DFT results

* PdCsC2N2Br in I4/mmm, at p = 8 GPa: hybrid DFT (HSE06) relative volume change -23.62 %
* Ti2TaS2Se4 in Cm, fixed TaSn2S2Se4 cell: r2SCAN+D3(BJ) average distance from each atom to its closest neighbor 2.515 Å, average Ti-site bond length (6 nearest neighbors) 2.602 Å
* Co8W3Ta in P-4m2: PBEsol+DMFT long-time d-shell moment in the paramagnet (maximum over sites) 0.337 μB, highest instantaneous on-site magnetic moment of the d electrons 1.518 μB, quasiparticle mass renormalisation 1.423
* A15 PtCr3, at p = 2.5 GPa: MACE-MPA-0 (machine-learned potential) volume per atom 12.8 Å^3/atom; vs lab value: PtCr3 (Pm-3n) at ambient pressure: volume 13.03 Å³/atom (diffraction)
* ZnCuPdLa in R3m, biaxially strained by -1.5% in the (0001) plane: hybrid DFT (HSE06) computed band-gap energy 0.00 eV
* C3H2F6O4S2 in P21, at p = 1 GPa: HSE06+D3 cell length a 5.113 Å, b-axis length 8.966 Å, lattice parameter c 8.890 Å, volumetric mass density 2.334 g/cm3, average distance from each atom to its closest neighbor 1.316 Å, minimum distance from S to its nearest neighbors 1.412 Å; vs lab value: C3H2F6O4S2 (P21): a = 5.429, b = 9.24, c = 9.298 Å (294 K, X-ray diffraction, on the paper's own axes)
* Hf2Si6C7Ge in R3m: DFT (r2SCAN) volume per atom 12.7 Å^3/atom
* tetragonal ZrO2, +0.75% shear, axes [001] and [110]: MS1 me* 0.84 m_e
* SnMn4C2As in P-6m2: hybrid DFT (HSE06) (remark: not the ground state) density of states within about 0.2 eV of the Fermi energy 0.387 states/eV per atom, spin polarization ratio near the Fermi energy 16.65 %, largest local spin magnetic moment μ_spin 3.945 μB
* Au2CuSb in P4/mmm: DFT (r2SCAN) computed band-gap energy 0.00 eV
* Ir8Ru in I4/mmm: DFT (PBEsol) density of states within about 0.2 eV of the Fermi energy 0.830 states/eV per atom
* ordered Ge0.875Si0.125 in Cm, uniaxial [100] strain of +2.25%, laterally clamped: DFT (LDA) strain energy Es 5.172 meV per atom, uniaxial stress (tension positive) 3.239 GPa
* ordered Sr0.5Ca0.5CdO2 in I4/mmm: DFT (LDA) density of states within about 0.2 eV of the Fermi energy 0.103 states/eV per atom
* PbPd7As2 in I4/mmm: r2SCAN+SOC computed band-gap energy 0.00 eV
* Au3Bi in I4/mmm: PET-OMat-S (machine-learned potential) (remark: doubtful: the cell is unstable against strain in DFT) elastic tensor component C11 104.1 GPa, elastic tensor component C12 111.6 GPa, elastic tensor component C13 86.02 GPa, elastic tensor component C33 130.8 GPa, elastic tensor component C44 2.79 GPa
* Sr2CPNIBr in Pm, fixed Ba2CPNIBr cell: DFT (PBEsol) (remark: doubtful) mh* (harmonic average over directions) 1.793 m_e